compound	symmetry	case	measured	theory	remark	electron affinity [eV]
GeSi3	P21/m, monoclinic	(010) slab, d_slab = 3.9 Å, hydrogen termination	-	DFT-PBE	-	2.7
Al3GaN4	P3m1, trigonal	(11-20) slab, film thickness 7.8 Å	-	revPBE	-	2.9
TaNbP2	Pc	(010) surface, 14.1 Å film	-	DFT-r2SCAN	-	3.9
SnO2	P3221, trigonal	(0001) slab, film thickness 8.5 Å	SnO2 (P42/mnm): electron affinity = 4.5 eV	SCAN	-	5.8
Ga3In2PAs4	I-4m2, tetragonal	(100) slab, film thickness 6.1 Å	-	DFT-PBEsol	-	4.8
SiC	P-6m2, hexagonal	two-dimensional crystal, 1L nanosheet	SiC (6H, P63mc): electron affinity = 3.45 eV	DFT-HSE06	-	2.1
zircon (ZrSiO4)	-	(110) slab, film thickness 9.4 Å	-	DFT-PBEsol	-	3.6
Ga3PAs2	P3m1, trigonal	(11-20) slab, film thickness 5.9 Å	-	DFT-PBE	-	4.7
rock-salt SnSe	Fm-3m, cubic	(001) slab, film thickness 14.9 Å	SnSe (orthorhombic (GeS-type, Pnma)): electron affinity = 4.03 eV ((100) face, photoemission plus optical absorption)	DFT-HSE06	-	3.7
TaLaBa2O6	C2/m, monoclinic	(010) slab, film thickness 6.1 Å	-	DFT-PBEsol	-	2.3
Si2CGe	P3m1, trigonal	(11-20) slab, film thickness 3.5 Å	-	optB88-vdW	-	4.7
stishovite (SiO2)	P42/mnm, tetragonal	(110) slab, film thickness 15.0 Å	SiO2 (amorphous): electron affinity = 0.9 eV (300 K, approximate)	PBE+D3(BJ)	-	4.1
PbI2	P42/mnm, tetragonal	(001) slab, film thickness 11.8 Å	-	HSE06@PBE	-	3.7
Sc3SbAs2Se3Te6	-	sheet	-	WC	doubtful	5.1
scotlandite (PbSO3)	-	(010) slab, film thickness 10.6 Å	-	DFT (LDA)	-	3.4
rutile-type ZnF2	-	(110) slab, film thickness 6.8 Å	-	DFT-PBE	-	5.1
Ta2O5	Cmmm	(110) surface, 11.1 Å film	Ta2O5 (phase not stated): electron affinity = 3.3 eV	DFT-PBE	-	4.1
HgMgI4	P21/m, monoclinic	two-dimensional crystal, 1L nanosheet	-	PBE+D3(BJ)	-	4.2
GaSe	P-6m2	sheet, 1 layer	GaSe (phase not stated): electron affinity = 3.35 eV	PBE+D3(BJ)	-	3.8
In2SeS	Pm	sheet, 2 layers	-	DFT (LDA)	-	5.0
ZnS	P42/mnm	(001) surface, 15.2 Å film	ZnS (phase not stated): electron affinity = 3.9 eV (300 K)	DFT-PBE	-	3.6
MoAsF	R3m, rhombohedral	two-dimensional crystal, N = 2 layers	-	HSE03	doubtful	4.9
MgBrI	P3m1, trigonal	two-dimensional crystal, N = 3 layers	-	HSE06@PBE	doubtful	2.5
Mg2CaI6	-	neutral magnesium vacancy defect in a sheet, 27-atom supercell	-	DFT-HSE06	doubtful	4.4
defect stannite ZnIn2Se4	I-42m	(101) surface, 5.2 Å film	-	DFT-PBE	-	4.8
Ga2AlAs2Sb	I-4m2	(100) surface, 8.4 Å film	-	DFT-PBEsol	-	4.1
SnGe2O6	C2/c, monoclinic	(001) slab, film thickness 10.6 Å	-	DFT-r2SCAN	-	5.7
TaNaO3	R3c, rhombohedral	(11-20) slab, film thickness 8.2 Å	-	DFT-r2SCAN	-	3.4
MoSeTe	P-3m1, trigonal	two-dimensional crystal, N = 2 layers	-	DFT-PBE	-	3.5
Zn2MgS3	P3m1, trigonal	(11-20) slab, film thickness 5.8 Å	-	DFT (LDA)	-	3.2
Ga3P2As	P3m1, trigonal	(11-20) slab, film thickness 7.8 Å	-	DFT-PBE	-	4.1
W2MoSeS5	-	two-dimensional crystal	-	DFT-PBE	doubtful	3.7